DFT results

When TaMoW2 (Fm-3m, cubic) is calculated with HSE, the calculated band gap Eg is 0.0 eV.
We ran optB86b-vdW on Mg5Zn (P-6m2, hexagonal) and found that its calculated band gap Eg is 0.0 eV.
When AcInF6 (R-3m, rhombohedral) (at a pressure of 8 GPa) is calculated with HSE, the calculated band gap Eg is 7.7 eV.
We ran HSE on ordered PbS0.5Se0.5 (I41/amd, tetragonal) (at a pressure of 2 GPa) and found that its calculated band gap Eg is 0.7 eV. When PbS0.5Se0.5 (alloy, Fm-3m) at ambient pressure is measured, the band gap is 0.33 eV (300 K).
We ran HSE on Sc2Pd2Zn (Immm) (on the lattice of Sc2Ni2Zn) and found that its calculated band gap Eg is 0.0 eV.
We ran LDA on ScHfZnCd (P4mm, tetragonal) and found that its calculated band gap Eg is 0.0 eV.
When AlB5P5As (Pm) (+1% uniaxial strain along [010]) is calculated with HSE, the calculated band gap Eg is 0.7 eV.
When GePtO4 (Cmmm) is calculated with r2SCAN+rVV10, the calculated band gap Eg is 0.0 eV.
When AlBF4 (I-42m, tetragonal) is calculated with DD-RSH-CAM, the calculated band gap Eg is 6.9 eV.
We ran MS-B86bl on NaICl2 (C2/c, monoclinic) ((001) biaxial strain, ε = +2%) and found that its calculated band gap Eg is 2.1 eV.
We ran GGA-PBEsol on AlGa3N2AsSb (Pmm2, orthorhombic) and found that its calculated band gap Eg is 0.0 eV.
We ran DD-r2SCANH on AgHI2 (I4/mcm, tetragonal) and found that its calculated band gap Eg is 2.6 eV.
When LaGeN2F (Cmcm, orthorhombic) is calculated with HSE, the calculated band gap Eg is 2.6 eV.
We ran HSE on Mn3CdN (Pm-3m) (remark: not the ground state) and found that its calculated band gap Eg is 0.0 eV.
When AlBNP (Pmc21, orthorhombic) (+3% equibiaxial strain in (001), other strain components zero) is calculated with HSE12s, the calculated band gap Eg is 1.3 eV.
We ran HISS on inverse Heusler Fe2CoSi ((001) biaxial strain, ε = -0.75%) and found that its calculated band gap Eg is 0.0 eV.
When BaSr4N2Se2 (C2/m, monoclinic) (lattice fixed to that of BaSr4N2S2) is calculated with AM05, the calculated band gap Eg is 0.8 eV.
When Cs2SrCaI2Br4 (I4/mmm, tetragonal) is calculated with M06-SX, the calculated band gap Eg is 5.2 eV.
When KLaCs2I6 (R3) (on the lattice of KLaTl2I6) is calculated with GGA-PBEsol, the calculated band gap Eg is 3.6 eV.
We ran PBE0 on ordered In0.25Al0.75Sb (P3m1, trigonal) ((11-20) biaxial strain, ε = +2%) and found that its calculated band gap Eg is 1.8 eV.
When CaB2SiO6 (R-3, rhombohedral) (+2% equibiaxial strain in (11-20), other strain components zero) is calculated with AK13, the calculated band gap Eg is 7.0 eV.
When RbNa2AgO2 (Pnnm, orthorhombic) is calculated with r2SCAN0, the calculated band gap Eg is 4.1 eV.
When SnSSe (I41md) (+1% uniaxial strain along [110]) is calculated with GGA-PBEsol, the calculated band gap Eg is 0.5 eV. As measured, SnSSe (alloy, P-3m1) has a band gap of 1.59 eV (nanostructure, diffuse reflectance).
When AsNS2F6 (C2/m) (at 1 GPa) is calculated with HISS, the calculated band gap Eg is 3.5 eV.